Crystal  Space group  Case  Theory  Remark  Result  measured
rhombohedral B4C  R-3m  -  DFT-PBEsol  -  heat of formation 0.0 eV atom⁻¹  formation enthalpy = -71.1 kJ/mol (298.15 K)
tetragonal lead yttrium tantalum oxide (PbY2Ta2O9)  I4/mmm  under 4 GPa pressure  DFT-r2SCAN  -  electron band mass 0.46 mₑ  -
rhombohedral potassium lanthanum telluride (KLaTe2)  R-3m  +3% strain applied along the [1-100] axis  revPBE  -  atomic volume 42 Å^3/atom  unstrained KLaTe2 (R-3m): volume = 38.36 Å³/atom (diffraction)
orthorhombic ordered GeS0.5Se0.5  Pmn21  -  rev-vdW-DF2  -  heat of formation -0.3 eV atom⁻¹  -
tetragonal Ta3SbS10  P4mm  -  DFT-PBE  -  DOS near EF (about ±0.4 eV) 0.290 states/eV per atom  -
RuFeS4  P2/m  +1.5% biaxial strain in the (010) plane, other dimensions held  DFT-PBEsol  doubtful  mean high-frequency relative permittivity 20.19; static refractive index n(0) averaged over directions 4.494  -
cubic magnesium zirconium titanium oxide (Mg2ZrTiO6)  Fm-3m  -  rigid-ion Morse (force field)  -  atomic volume 12 Å^3/atom  -
cubic Ca  Fm-3m  under 8 GPa pressure  PBEsol+D3(BJ)  -  DOS near EF (about ±0.2 eV) 0.754 states/eV per atom; mean magnitude of the group velocity on the Fermi surface 2.516 10⁵ m/s; Voigt–Reuss–Hill shear modulus 13.08 GPa; Young's modulus (Voigt–Reuss–Hill average) 35.64 GPa; elastic stiffness coefficient c11 48.01 GPa; elastic stiffness coefficient c12 40.48 GPa  Ca (fcc, Fm-3m) at ambient pressure: Young's modulus = 20 GPa; Ca (α (A1), Fm-3m) at ambient pressure: shear modulus = 7.9 GPa (298 K)
zinc-blende InSb  F-43m  -  RPBE+D3  doubtful  Voigt–Reuss–Hill shear modulus 19.24 GPa; Young's modulus (Voigt–Reuss–Hill average) 49.65 GPa; elastic stiffness coefficient c11 55.99 GPa; elastic stiffness coefficient c12 31.15 GPa; elastic stiffness coefficient c44 25.81 GPa; Voigt-Reuss-Hill Poisson ratio ν_VRH 0.290  shear modulus = 22.1 GPa (isotropic average of measured elastic constants), Young's modulus = 61.9 GPa (zincblende, isotropic polycrystal average), C11 = 66.08 GPa, C12 = 36.7 GPa (single crystal, 298 K, adiabatic), C44 = 30.2 GPa (single crystal, 300 K), Poisson's ratio = 0.298 (isotropic average of measured elastic constants)
hexagonal ZnSe  -  -  PET-MAD-S 1.6 (machine-learned potential)  doubtful: it includes the strain energy of another functional's geometry  heat of formation -0.9 eV atom⁻¹  ZnSe (F-43m): formation enthalpy = -163 kJ/mol, or -0.845 eV/atom (298 K)
monoclinic ordered In0.6Ga0.4As  Cm  -1% biaxial strain parallel to (100)  DFT (LDA)  -  atomic volume 25 Å^3/atom  -
rhombohedral indium aluminum cadmium oxide (InAlCdO4)  R3m  lattice fixed to that of InAlZnO4  SevenNet-l3i5 (machine-learned potential)  -  lowest q = 0 optical phonon frequency ν_opt (minus sign if imaginary) 55.80 cm⁻¹  -
cubic indium carbide (InC)  Fm-3m  lattice fixed to that of InN  DFT-r2SCAN  -  average nearest-neighbor distance ⟨dNN⟩ 2.331 Å; average C-site bond length (6 nearest neighbors) 2.331 Å  -
cubic Na-Hg-Sn compound Na2HgSn  F-43m  -  PET-OMAD-S (machine-learned potential)  -  atomic volume 23 Å^3/atom  -
trigonal Al3AsSb2  P3m1  (11-20) biaxial strain, ε∥ = +3%, ε⊥ = 0  PET-MAD-S 1.6+D3(BJ) (machine-learned potential)  -  strain energy Es 19.75 meV atom⁻¹; average in-plane stress (tensile positive) 3.731 GPa  -
SiC  Pmma  -  GFN1-xTB (tight binding)  -  DOS near EF (about ±0.2 eV) 0.201 states/eV per atom  -
orthorhombic cobalt nickel silicide (CoNiSi2)  Pmn21  -  DFT-PBEsol  -  atomic volume 12 Å^3/atom  -
tetragonal barium strontium zirconium oxide (BaSrZr2O6)  P4/mmm  +1.5% biaxial strain parallel to (001)  PET-OMAD-S+D3(BJ) (machine-learned potential)  -  atomic volume 14 Å^3/atom  -
trigonal Ru-Pt-Ni compound Ru2PtNi  P3m1  -1.5% biaxial strain parallel to (0001)  DFT-r2SCAN  doubtful: the average over energy may be far from the value at the Fermi level itself, and can even change the other way  DOS near EF (about ±0.2 eV) 1.240 states/eV per atom  -
trigonal GaAl5P3As3  P3m1  -  rev-vdW-DF2  -  electron band mass 0.37 mₑ  -
tetragonal strontium lead titanium oxide (SrPbTi2O6)  P4/mmm  -  HSE03  -  computed lowest direct bandgap 3.182 eV  -
orthorhombic tantalum niobium nitride (Ta5NbN6)  Imm2  -  DFT-PBEsol  -  DOS near EF (about ±0.4 eV) 0.121 states/eV per atom  -
cubic perovskite LaInO3  -  -  DFT-PBEsol  -  heat of formation -2.3 eV atom⁻¹  -
orthorhombic ordered Mg0.375Zn0.625O  Amm2  -  MACE-MPA-0 (machine-learned potential)  -  atomic volume 12 Å^3/atom  -
galena (PbS)  Fm-3m  -  DFT-PBE  without LO-TO splitting  top zone-centre optical mode 45 cm⁻¹  highest zone-centre phonon = 65.04 cm⁻¹ (300 K, zone-centre TO phonon)
AgCuCl2  P3m1  +3.6% biaxial strain in the (0001) plane  MACE-MPA-0+D3(BJ) (machine-learned potential)  -  strain energy Es 4.728 meV atom⁻¹; average in-plane stress (tensile positive) 0.983 GPa  -
cubic ordered MgSe0.75S0.25  Pm-3m  +2.4% [001]/[110] shear strain  DFT-PBE  -  lowest q = 0 optical phonon frequency ν_opt (minus sign if imaginary) 79.53 cm⁻¹; mean high-frequency relative permittivity 6.251; static refractive index n(0) averaged over directions 2.500  -
orthorhombic H2SeO4  P212121  +1% axial strain along [010] at fixed cross-section  r²SCAN+rVV10  -  computed band gap 4.2 eV  -
SrMg2N2  P-3m1  -  DFT-PBE  -  B0 93 GPa  -
B20 RuSi  -  +1.5% strain applied along the [111] axis  PET-OMat-S (machine-learned potential)  without LO-TO splitting  top zone-centre optical mode 431 cm⁻¹  -
AgCuS  Cmcm  -1.5% biaxial strain in the (001) plane  PET-OMat-S (machine-learned potential)  -  atomic volume 19 Å^3/atom  unstrained AgCuS (Cmcm): volume = 18.00 Å³/atom (diffraction)
KYF4  R-3m  -  optB86b-vdW  -  electron band mass 0.56 mₑ  -